First-principles data

Q: What does MACE-MPA-0 (machine-learned potential) give for In5N2P2As (R3m, #160)?
A: The atomic volume is 22.7 Å³ per atom.

Q: What does r2SCAN give for RbSnSb (P3m1, #156)?
A: The atomic volume is 39.1 Å³ per atom.

Q: What does PBEsol give for La2Ni2GeAs (P-6m2, #187)?
A: The atomic volume is 20.2 Å³ per atom.

Task: estimate the PBEsol result for Tl3NbO4 (Imm2, #44) (at 4 GPa).
Answer: atomic volume 18.5 Å³ per atom

Task: estimate the rVV10 result for Cd2MnI5Cl (Cm, #8).
Answer: atomic volume 34.1 Å³ per atom

Q: What does HSE06 give for CdZn4Se4Te (Imm2) (at 1 GPa)?
A: The atomic volume is 24.9 Å³ per atom.

Task: estimate the PBEsol result for zinc-blende BeS (F-43m, #216) ((110) plane strained biaxially by -0.75%).
Answer: atomic volume 14.0 Å³ per atom

Task: estimate the LDA result for ZrAgSn (I4mm, #107).
Answer: atomic volume 19.7 Å³ per atom

Q: What does HSE06 give for AgCuCdSiTe4 (I-4, #82) ((110) plane strained biaxially by -1%)?
A: The atomic volume is 29.5 Å³ per atom.

Q: What does r2SCAN give for W2RhAl (I4/mmm, #139)?
A: The atomic volume is 14.9 Å³ per atom.

Task: estimate the r2SCAN+rVV10 result for Hf4C3O (Cmmm, #65).
Answer: atomic volume 12.2 Å³ per atom

Q: What does PBEsol give for MgCN2 (R-3m, #166)?
A: The atomic volume is 10.8 Å³ per atom.

Experiment gives Al2O3 (C2/m) at ambient pressure a volume of 9.37 Å³/atom (diffraction).
Q: What does r2SCAN give for θ-Al2O3 (C2/m) (at 4.5 GPa)?
A: The atomic volume is 9.2 Å³ per atom.

Q: What does r2SCAN give for MgCdGe2As4 (I-4) (at 3 GPa)?
A: The atomic volume is 23.8 Å³ per atom.

Q: What does r2SCAN give for In2GaNSb2 (P3m1, #156)?
A: The atomic volume is 25.9 Å³ per atom.

Q: What does r2SCAN give for pyroxene-type BiGaO3 (uniaxial [001] strain of +2.4%)?
A: The atomic volume is 14.1 Å³ per atom.

Q: What does rev-vdW-DF2 give for Zr2CO (P4/mmm)?
A: The atomic volume is 12.4 Å³ per atom.

Task: estimate the r2SCAN result for ordered Zn2Sn0.5Si0.5O4 (I-4, #82).
Answer: atomic volume 12.3 Å³ per atom

Q: What does MEAM (force field) give for FeSi-type PtAl (uniaxial [111] strain of +1.2%)?
A: The atomic volume is 14.5 Å³ per atom.

Q: What does PBEsol+SOC give for luzonite-type Ga0.75Al0.25As?
A: The atomic volume is 22.7 Å³ per atom.

Q: What does r2SCAN give for Zr2InN (P63/mmc) (+0.75% biaxial strain in the (0001) plane)?
A: The atomic volume is 17.6 Å³ per atom.

Task: estimate the SevenNet-l3i5+D3(BJ) (machine-learned potential) result for Zr3S2Se4 (R3, #146) (at 0.5 GPa).
Answer: atomic volume 23.6 Å³ per atom

Q: What does PET-OMat-S (machine-learned potential) give for Zr2Co2BiSb (P-4m2) (1 + 1 superlattice)?
A: The atomic volume is 19.5 Å³ per atom.

Task: estimate the PET-MAD-S 1.6 (machine-learned potential) result for MgAgCl3 (P-31m, #162).
Answer: atomic volume 23.7 Å³ per atom